Crystal	Space group	Case	Method	Result	experimental value
hexagonal La2O3	P-3m1	-3.6% uniaxial strain along [0001]	PBEsol	cell length a 3.947 Å; unit-cell edge length c 5.828 Å; calculated density 6.881 g/cm^3; average nearest-neighbour interatomic distance 2.426 Å; shortest center-to-vertex distance in the O coordination polyhedron 2.363 Å; maximum distance from O to its first-shell neighbors 2.680 Å	unstrained La2O3 (P-3m1): a = 3.938, c = 6.136 Å (298 K), density = 6.51 g/cm³ (approximate)
magnesium silicide	No. 225	-	PBEsol	cell length a 6.325 Å; calculated density 2.014 g/cm^3; average nearest-neighbour interatomic distance 2.739 Å; mean separation ⟨d⟩ between silicon and its 8 closest neighbors 2.739 Å	a = 6.351 Å (β, cubic, precipitate phase in Al-Mg-Si alloys), density = 1.99 g/cm³ (cubic, 298 K)
rock-salt lanthanum monotelluride	-	-	PBEsol	cell length a 6.390 Å; calculated density 6.785 g/cm^3; average nearest-neighbour interatomic distance 3.195 Å	a = 6.436 Å (diffraction), density = 6.68 g/cm³ (cubic, theoretical density)
CdMgS2	No. 115	under biaxial strain of +2% in the (001) plane	PBEsol	cell length a 4.154 Å; unit-cell edge length c 5.514 Å; calculated density 3.504 g/cm^3; average nearest-neighbour interatomic distance 2.474 Å; shortest center-to-vertex distance in the S coordination polyhedron 2.455 Å; maximum distance from S to its first-shell neighbors 2.532 Å	-
half-Heusler TiNiSn	F-43m	-	r2SCAN	cell length a 5.908 Å; calculated density 7.256 g/cm^3; average nearest-neighbour interatomic distance 2.558 Å; shortest center-to-vertex distance in the Ti coordination polyhedron 2.558 Å; maximum distance from Ti to its first-shell neighbors 2.558 Å	a = 5.93 Å (half-Heusler, powder), density = 7.14 g/cm³ (AgAsMg type, powder, X-ray density)
GaInN2	No. 115	-	PBEsol	cell length a 3.339 Å; unit-cell edge length c 4.786 Å; calculated density 6.616 g/cm^3; average nearest-neighbour interatomic distance 2.015 Å; shortest center-to-vertex distance in the Ga coordination polyhedron 1.974 Å; maximum distance from Ga to its first-shell neighbors 1.974 Å	-
ScGaN2	P3m1	-	PBEsol	cell length a 3.334 Å; unit-cell edge length c 10.62 Å; calculated density 4.636 g/cm^3; average nearest-neighbour interatomic distance 1.994 Å	-
Ni2SnTi	No. 225	-	PBEsol	cell length a 6.038 Å; calculated density 8.567 g/cm^3; average nearest-neighbour interatomic distance 2.615 Å	a = 6.095 Å (full-Heusler cubic, powder), density = 8.35 g/cm³ (AlCu2Mn type, powder, X-ray density)
CoO2Pt delafossite	-	-	PBEsol	cell length a 2.811 Å; unit-cell edge length c 17.69 Å; calculated density 11.77 g/cm^3; average nearest-neighbour interatomic distance 1.912 Å; shortest center-to-vertex distance in the Pt coordination polyhedron 1.986 Å; maximum distance from Pt to its first-shell neighbors 1.986 Å	a = 2.82, c = 17.8 Å (delafossite)
rock-salt lead selenide	-	-	r2SCAN	cell length a 6.179 Å; calculated density 8.057 g/cm^3; average nearest-neighbour interatomic distance 3.089 Å; mean separation ⟨d⟩ between lead and its 6 closest neighbors 3.089 Å	a = 6.14 Å (cubic), density = 8.274 g/cm³ (NaCl type, 300 K)
AsGa4P3	No. 115	-	PBEsol	cell length a 3.886 Å; unit-cell edge length c 10.97 Å; calculated density 4.481 g/cm^3; average nearest-neighbour interatomic distance 2.370 Å	-
alpha-scandium	-	-	PBEsol	cell length a 3.277 Å; unit-cell edge length c 5.082 Å; calculated density 3.158 g/cm^3; average nearest-neighbour interatomic distance 3.168 Å; shortest center-to-vertex distance in the Sc coordination polyhedron 3.168 Å; maximum distance from Sc to its first-shell neighbors 3.277 Å	a = 3.31, c = 5.26 Å (hcp, 298 K), density = 2.989 g/cm³ (α, 273 K)
AsGaInP	No. 156	-	PBEsol	cell length a 4.068 Å; unit-cell edge length c 6.705 Å; calculated density 5.019 g/cm^3; average nearest-neighbour interatomic distance 2.431 Å	-
B2 GaRu	-	under 4.5 GPa	PBEsol	cell length a 2.971 Å; calculated density 10.82 g/cm^3; average nearest-neighbour interatomic distance 2.573 Å; shortest center-to-vertex distance in the Ru coordination polyhedron 2.573 Å; maximum distance from Ru to its first-shell neighbors 2.573 Å; ΔV/V0 -1.887 %	GaRu (Pm-3m) at ambient pressure: a = 3.01 Å (diffraction)
iodargyrite (silver iodide)	-	under 1 GPa	PBEsol	cell length a 4.516 Å; unit-cell edge length c 7.388 Å; calculated density 5.976 g/cm^3; average nearest-neighbour interatomic distance 2.767 Å; shortest center-to-vertex distance in the Ag coordination polyhedron 2.767 Å; maximum distance from Ag to its first-shell neighbors 2.768 Å	AgI (wurtzite, P63mc) at ambient pressure: a = 4.58, c = 7.494 Å (298 K); AgI (β, wurtzite, P63mc) at ambient pressure: density = 5.67 g/cm³
wurtzite BeO	P63mc	-	PBEsol	cell length a 2.689 Å; unit-cell edge length c 4.366 Å; calculated density 3.039 g/cm^3; average nearest-neighbour interatomic distance 1.642 Å; minimum nearest-neighbour distance for Be 1.642 Å	a = 2.7 Å (hP4), density = 3.03 g/cm³ (alpha, 300 K)
sodium azide	No. 166	-	r2SCAN	cell length a 3.588 Å; unit-cell edge length c 15.27 Å; calculated density 1.902 g/cm^3; average nearest-neighbour interatomic distance 1.505 Å; shortest center-to-vertex distance in the Na coordination polyhedron 2.481 Å; maximum distance from Na to its first-shell neighbors 2.481 Å	a = 3.64, c = 15.2 Å (F5_1 type), density = 1.846 g/cm³ (F5_1, trigonal)
Al2AsSb	No. 115	under uniaxial strain of +2.4% in the [001] direction	PBEsol	cell length a 4.157 Å; unit-cell edge length c 6.068 Å; calculated density 3.969 g/cm^3; average nearest-neighbour interatomic distance 2.541 Å; shortest center-to-vertex distance in the As coordination polyhedron 2.508 Å; maximum distance from As to its first-shell neighbors 2.508 Å	-
rutile germanium dioxide	No. 136	under biaxial strain of +0.5% in the (001) plane	PBEsol	cell length a 4.453 Å; unit-cell edge length c 2.877 Å; calculated density 6.092 g/cm^3; average nearest-neighbour interatomic distance 1.884 Å; shortest center-to-vertex distance in the Ge coordination polyhedron 1.884 Å; maximum distance from Ge to its first-shell neighbors 1.931 Å	unstrained GeO2 (tetragonal, P42/mnm): a = 4.4, c = 2.9 Å, density = 6.239 g/cm³ (298 K)
AlB2-type TaB2	P6/mmm	-3% biaxial strain in the (11-20) plane	PBEsol	cell length a 3.033 Å; unit-cell edge length c 3.183 Å; calculated density 12.96 g/cm^3; average nearest-neighbour interatomic distance 1.934 Å; shortest center-to-vertex distance in the Ta coordination polyhedron 2.351 Å; maximum distance from Ta to its first-shell neighbors 2.398 Å	unstrained TaB2 (P6/mmm): a = 3.097, c = 3.225 Å (diffraction); unstrained TaB2 (hexagonal, P6/mmm): density = 12620 kg/m³
rock-salt ZrN	Fm-3m	at 10 GPa	PBEsol	cell length a 4.502 Å; calculated density 7.659 g/cm^3; average nearest-neighbour interatomic distance 2.251 Å; shortest center-to-vertex distance in the Zr coordination polyhedron 2.251 Å; maximum distance from Zr to its first-shell neighbors 2.251 Å; ΔV/V0 -3.394 %	ZrN (cubic, Fm-3m) at ambient pressure: a = 4.576 Å (combustion-synthesized powder), density = 7.35 g/cm³ (theoretical density)
L12 scandium trialuminide	-	under biaxial strain of +1.6% in the (111) plane	PBEsol	cell length a 4.106 Å; calculated density 3.021 g/cm^3; average nearest-neighbour interatomic distance 2.881 Å; shortest center-to-vertex distance in the Sc coordination polyhedron 2.881 Å; maximum distance from Sc to its first-shell neighbors 2.925 Å; lattice strain perpendicular to the (111) planes -0.709 %	unstrained ScAl3 (L12 ordered cubic, Pm-3m): a = 4.103 Å (300 K); unstrained ScAl3 (Pm-3m): density = 3.032 g/cm³ (X-ray density)
tantalum diarsenide	No. 12	-	PBEsol	cell length a 9.345 Å; cell length b 3.372 Å; unit-cell edge length c 7.754 Å; calculated density 10.35 g/cm^3; average nearest-neighbour interatomic distance 2.595 Å; β angle of the conventional unit cell 119.7 °	a = 9.329, b = 3.385, c = 7.753 Å (powder XRD, on the paper's own axes), density = 10.34 g/cm³ (NbAs2 type, X-ray density, X-ray diffraction)
4H hexagonal silver	-	-	PBEsol	cell length a 2.869 Å; unit-cell edge length c 9.359 Å; calculated density 10.74 g/cm^3; average nearest-neighbour interatomic distance 2.867 Å	a = 2.886, c = 10 Å (diffraction); Ag (Fm-3m): density = 10.5 g/cm³ (bulk)